Formula  Symmetry  System  Theory  Remark  Result  experiment
La2Be2O5  C2/c  (112) surface  r²SCAN  -  surface energy 1.02 J/m²  -
Bi4Ta2O11  P-1  -  Boltzmann equation in r²SCAN  -  share of the lattice thermal conductivity that is tunnelling between modes at 300 K by the Boltzmann equation in r2SCAN 50.02 %; ratio of the best direction's lattice thermal conductivity to the worst's at 300 K by the Boltzmann equation in r2SCAN 1.61; lattice thermal conductivity in its worst direction at 300 K by the Boltzmann equation in r2SCAN 1.20 W/(m K); mean width of the phonons, as a share of their frequency, at 300 K by the Boltzmann equation in r2SCAN 6.02 %; mean lattice thermal conductivity in r2SCAN at 300 K 1.56 W/(m K)  -
Sc2Ni2Zn  P4/m  spin-orbit: if heavy  anisotropic Eliashberg theory in r²SCAN  -  superconducting temperature by anisotropic Eliashberg theory in r2SCAN, with any correction for spin-orbit coupling 1.4 K  -
Suzuki phase Li6MgBr8  -  -  HSE06  -  computed least direct gap 5.96 eV  -
Pb2IClF2  P4/nmm  -  HSE06  -  computed band gap 3.01 eV  -
NbSe2Br2  P-1  -  r²SCAN+rVV10  -  lattice thermal conductivity along a at 300 K by the Boltzmann equation in r2SCAN 3.86 W/(m K); lattice thermal conductivity along b at 300 K by the Boltzmann equation in r2SCAN 5.72 W/(m K); lattice thermal conductivity along c at 300 K by the Boltzmann equation in r2SCAN 1.58 W/(m K); free path beyond which half of the heat is carried at 300 K by the Boltzmann equation in r2SCAN 49.8 nm; mean lattice thermal conductivity with one isotope of each element at 300 K by the Boltzmann equation in r2SCAN 3.65 W/(m K); share of the heat-carrying phonons' scattering that is by four-phonon collisions at 300 K by the Boltzmann equation in r2SCAN 5.1 %  -
Nb2Ni3Se8  Pbam  -  r²SCAN  -  lattice thermal conductivity in its best direction at 300 K by the Boltzmann equation in r2SCAN 18.41 W/(m K)  -
(201)-oriented ullmannite-type BiIrTe surface  -  -  r²SCAN  -  surface energy 0.93 J/m²  -
Sr3ErRhO6  R-3c  -  HSE06  4f levels left out  computed least direct gap 4.19 eV  -
ZrCrAs2  P-3m1  -  r²SCAN, with independent particles  -  film's extinction coefficient k at 365 nm 2.01; film's refractive index n at 365 nm 2.67  -
SrPd6Sn4  P-6m2  (11-22) surface  r²SCAN+rVV10  -  work function 4.04 eV  -
ZrIrBi  F-43m  -  HSE06  -  computed band gap 0.91 eV  -
Zn3ScGaO6  R3m  -  r²SCAN  -  shear modulus 58 GPa; Young's modulus 156 GPa  -
AlSiCN  Pmn21  -  DD-r²SCANH  -  computed band gap 4.63 eV  -
pyrite-type rhodium diselenide  Pa-3  -  isotropic Eliashberg theory in r²SCAN  -  superconducting temperature by isotropic Eliashberg theory in r2SCAN, with any correction for spin-orbit coupling 9.6 K  -
RbAlP  C2/m  -  BSE on r²SCAN  -  linear dichroism of the P K edge 0.19 Mb; depth of the P K edge's first peak under the conduction band by the Bethe-Salpeter equation -0.3 eV  -
bromine mononitrate  P212121  -  HSE06+D3  with a line 80% as strong at 245 cm⁻¹  strongest Raman line above 50 cm⁻¹ in HSE06 365 cm⁻¹  -
InSiS3  P-31m  -  Boltzmann equation in r²SCAN+rVV10  -  share of the lattice thermal conductivity that is tunnelling between modes at 300 K by the Boltzmann equation in r2SCAN 2.69 %; ratio of the best direction's lattice thermal conductivity to the worst's at 300 K by the Boltzmann equation in r2SCAN 3.23; lattice thermal conductivity in r2SCAN with dispersion forces at 300 K in the worst direction 2.12 W/(m K); mean width of the phonons, as a share of their frequency, in r2SCAN with dispersion forces at 300 K 1.9 %; mean lattice thermal conductivity at 300 K by the Boltzmann equation in r2SCAN 5.27 W/(m K)  -
Mg2Ge3O8  C2/m  -  strained cells' levels (r²SCAN, without spin-orbit coupling)  -  electrons' deformation potential 8.1 eV  -
FeCo6Ga5  Cmmm  -  r²SCAN  -  largest atomic moment 3.06 μB; magnetisation 0.00 T; size of the spin polarisation at Fermi level 0.00 %; lead of parallel spins over the best other order -15 meV per magnetic atom  -
(101)-oriented Zn(SCN)2 surface  C2/m  -  r²SCAN  perhaps lowered by a distortion  surface energy 0.18 J/m²  -
NaInTe2  I4/mcm  -  HSE06  -  computed least direct gap 1.56 eV  -
(10-13)-oriented LiBiSnTe3 surface  P3m1  -  r²SCAN+rVV10  perhaps lowered by a distortion  surface energy 0.37 J/m²  -
TiWB2  Pmc21  spin-orbit: if heavy  the bands' velocities (r²SCAN, with PBEsol's spin-orbit correction)  -  plasma energy in r2SCAN, with any correction for spin-orbit coupling 3.14 eV  -
huntite-type PrGa3(BO3)4  -  -  r²SCAN  -  lattice thermal conductivity along a at 300 K by the Boltzmann equation in r2SCAN 4.82 W/(m K); lattice thermal conductivity along b at 300 K by the Boltzmann equation in r2SCAN 4.82 W/(m K); lattice thermal conductivity along c at 300 K by the Boltzmann equation in r2SCAN 5.29 W/(m K); free path beyond which half of the heat is carried at 300 K by the Boltzmann equation in r2SCAN 12.8 nm; mean lattice thermal conductivity with one isotope of each element at 300 K by the Boltzmann equation in r2SCAN 5.03 W/(m K); share of the heat-carrying phonons' scattering that is by four-phonon collisions at 300 K by the Boltzmann equation in r2SCAN 18.1 %  -
LaRhIn2  Cmcm  -  r²SCAN+rVV10  -  bulk modulus 86 GPa  -
(10-10)-oriented Mg2Ti3O8 surface  P63mc  -  r²SCAN+U  -  surface energy 1.32 J/m²  -
AgCdInSe3  Cm  -  r²SCAN+rVV10  -  density 5.67 g/cm³; energy above competing phases 14 meV/atom; cohesive energy 3.10 eV/atom  -
BaOsB  P4/nmm  -  vdW-DF3-opt2  -  formation energy -0.12 eV per atom  -
GaSiTe  R-3m  -  r²SCAN+D4  -  shear modulus 23 GPa; Young's modulus 57 GPa  -
Sr3BiN  Pm-3m  -  Boltzmann equation in r²SCAN  -  share of the lattice thermal conductivity that is tunnelling between modes at 300 K by the Boltzmann equation in r2SCAN 8.14 %; ratio of the best direction's lattice thermal conductivity to the worst's at 300 K by the Boltzmann equation in r2SCAN 1.00; lattice thermal conductivity in its worst direction at 300 K by the Boltzmann equation in r2SCAN 2.86 W/(m K); mean width of the phonons, as a share of their frequency, at 300 K by the Boltzmann equation in r2SCAN 3.35 %; mean lattice thermal conductivity at 300 K by the Boltzmann equation in r2SCAN 2.86 W/(m K)  -
magnesium metagermanate  Pbca  -  HSE06  -  computed least direct gap 4.99 eV  optical gap 5.68 eV (polycrystal, 295 K, diffuse reflectance)